α-PbO2-type tin dioxide, shear strain of +5.4% between the [010] and [100] directions; GGA-PBEsol; calculated smallest direct gap: 1.255 eV; vs measured: SnO2 (Pbcn): band gap = 3.74 eV (film, optical transmission)
Ru-Pt-Cd compound RuPt2Cd [P4/mmm, No. 123]; WC; density of states within about 0.2 eV of the Fermi level: 0.949 states/eV per atom; mean Fermi velocity: 3.321 10⁵ m/s
Ga2Te5 [I4/m], +2.25% uniaxial strain along [100], other dimensions held; MACE-MPA-0 (machine-learned potential); energy relative to the unstrained cell: 1.682 meV/atom; uniaxial stress, positive in tension: 0.707 GPa
Cd3Hg2S4Te [Imm2, No. 44], under biaxial strain of +3% in the (100) plane, other dimensions fixed; HSE06; calculated smallest direct gap: 0.472 eV
Ti-Zn-Sn compound Ti2ZnSn [C2/m, No. 12]; r²SCAN; density of states within about 0.4 eV of the Fermi level: 0.709 states/eV per atom
MgZnSiS4 [Imma]; PET-OMat-S (machine-learned potential); transverse speed of sound in a polycrystal: 3.469 km/s; elastic Debye temperature: 434.5 K
N2SeS2O2 [C2/c, No. 15], at 1.5 GPa; DD-RSH-CAM; calculated band gap: 2.99 eV
CsNaCd2Sb2 (cesium sodium cadmium antimonide) [P-3m1, No. 164]; GGA-PBEsol; lowest optical phonon at the zone centre (negative if imaginary): 45.26 cm⁻¹
TiPtS3Se [P3m1, No. 156], biaxially strained by +1.6% in the (0001) plane; rVV10; volume: 20.7 Å³ per atom
K2NiF4-type rubidium tetrafluorozincate; GGA-PBEsol (remark: without LO-TO splitting); highest zone-center phonon: 360 cm⁻¹
Ba2HfS4 [I4/mmm], -2.25% biaxial strain in the (001) plane, other dimensions held; r²SCAN (remark: doubtful); mean electronic relative permittivity: 6.341; long-wavelength refractive index (mean over directions): 2.518
Ag-Cu-Sn compound AgCu2Sn2 [P-6m2, No. 187]; r2SCAN+rVV10; volume: 19.1 Å³ per atom
fluorite calcium fluoride, +2% [110] uniaxial strain; TASK; calculated band gap: 10.45 eV; vs measured: unstrained CaF2 (fluorite, Fm-3m): band gap = 12.2 eV (low temperature)
K-Sr-Zn compound KSr3Zn2 [P4mm, No. 99]; HSE06; calculated band gap: 0.00 eV
ordered Ga0.5Al0.5P [C2/m, No. 12], at 2 GPa; r²SCAN; longest distance from Ga to its first shell of neighbours: 2.491 Å; change in volume: -2.337 %
MgNiO2 [Pmmm]; PBEsol+SOC; largest spin moment on one atom: 1.239 μB; largest orbital moment on one atom, in size: 0.117 μB